Computed values

According to r2SCAN+rVV10, BiCuPd2O6 [Cmmm] has a largest atomic moment of 0.45 μB, a magnetisation of 0.05 T, a size of the spin polarisation at Fermi level of 17 % and a lead of parallel spins over the best other order of 7 meV per magnetic atom.

According to r²SCAN, NiTa3S6 [Cm] (remark: the magnetic order is undecided) has a largest atomic moment of 1.29 μB, a magnetisation of 0.11 T, a size of the spin polarisation at Fermi level of 22 % and a lead of parallel spins over the best other order of 1 meV per magnetic atom.

According to r²SCAN, KMoF3 [I4/mcm] has a largest atomic moment of 2.11 μB, a magnetisation of 0.00 T and a lead of parallel spins over the best other order of -46 meV per magnetic atom.

In experiments on NaCrSe2 (R-3m), the ordered moment is 2.3 μB (for Cr, neutron diffraction) and the saturation moment per atom is 0.75 μB (single crystal, in a saturating field, 2 K, SQUID magnetometry). At the r²SCAN level, NaCrSe2 [R-3m] shows a largest atomic moment of 2.97 μB, a magnetisation of 0.42 T and a lead of parallel spins over the best other order of 0.0 meV per magnetic atom.

At the r2SCAN+U level, AgVF7 [Cmcm] shows a largest atomic moment of 0.57 μB, a magnetisation of 0.00 T and a lead of parallel spins over the best other order of -13.1 meV per magnetic atom.

According to r²SCAN, YMgFe3Co [R3m] has a largest atomic moment of 2.68 μB, a magnetisation of 1.04 T, a size of the spin polarisation at Fermi level of 68 % and a lead of parallel spins over the best other order of 74 meV per magnetic atom.

At the r²SCAN level, TlMnFeS3 [C2221] shows a largest atomic moment of 3.55 μB and a magnetisation of 0.00 T.

According to r2SCAN+rVV10, LiVI3 [R-3] has a largest atomic moment of 2.67 μB, a magnetisation of 0.23 T and a lead of parallel spins over the best other order of 1 meV per magnetic atom.

According to r2SCAN+U, Mg2CoWO6 [R3] has a largest atomic moment of 2.59 μB, a magnetisation of 0.00 T and a lead of parallel spins over the best other order of -9 meV per magnetic atom.

At the r2SCAN+rVV10 level, Cs3Mo2Br9 [R3m] shows a largest atomic moment of 1.91 μB and a magnetisation of 0.00 T.

In experiments on MnAs (P63/mmc), the ordered moment is 3.5 μB (NiAs type, powder, for Mn, 130 K, magnetic form factor extrapolated to zero scattering vector, neutron diffraction) and the saturation magnetisation is 1.09 T (extrapolated to 0 K). At the GGA-PBE level, NiAs-type MnAs shows a largest atomic moment of 2.87 μB, a magnetisation of 1.05 T, a size of the spin polarisation at Fermi level of 27 % and a lead of parallel spins over the best other order of 2 meV per magnetic atom.

According to r²SCAN, 6H-Ba3YRu2O9 has a largest atomic moment of 1.36 μB, a magnetisation of 0.00 T and a lead of parallel spins over the best other order of -18 meV per magnetic atom.